DFT results

Formula, Symmetry, Theory, Remark, Result, observed
WNi₄Pt₅, P4/mmm, r2SCAN, -, volume 14 Å³/atom, -
Mg3Mn2Al18, Fd-3m, r2SCAN + SOC, -, spin magnetisation 0.12 T, -
CsCeTe₂, P6₃/mmc, r2SCAN+rVV10, -, nearest neighbours (Ce–Te) 3.22 Å; nearest neighbours (Cs–Te) 3.81 Å, -
Ce₂IrIn₈, P4/mmm, r2SCAN, -, volume 25 Å³/atom, "volume = 24.19 Å³/atom (298 K, diffraction)"
Ti₂V₂C₃, C2/m, r2SCAN, "metallic, and in good metals electrons carry most of the heat", electronic thermal conductivity by Wiedemann Franz at 300 K 38 W/(m K); bulk over shear modulus 1.37; longitudinal sound speed 9.07 km/s; transverse sound speed 5.52 km/s; mean sound speed 6.10 km/s; Debye temperature 822 K; minimum lattice thermal conductivity 2.3 W/(m K), -
Sr2AgSi2, C2/m, r2SCAN, -, mean Bader basin volume (Sr) 20.4 Å³; mean Bader basin volume (Ag) 26.9 Å³; mean Bader basin volume (Si) 31.4 Å³, -
Mg₃RhCu₂, P4/mmm, r2SCAN, -, permittivity at 633 nm (ε1) -16; permittivity at 633 nm (ε2) 11, -
ZrPdPtAu, I4̄m2, r2SCAN, -, "electrons per atom (filled shells, Zr 4d) 2.9; band centre from the Fermi level (filled shells, Zr 4d) -3.26 eV; electrons per atom (filled shells, Pd 4d) 9.3; band centre from the Fermi level (filled shells, Pd 4d) -3.33 eV; electrons per atom (filled shells, Pt 5d) 9.0; band centre from the Fermi level (filled shells, Pt 5d) -3.45 eV", -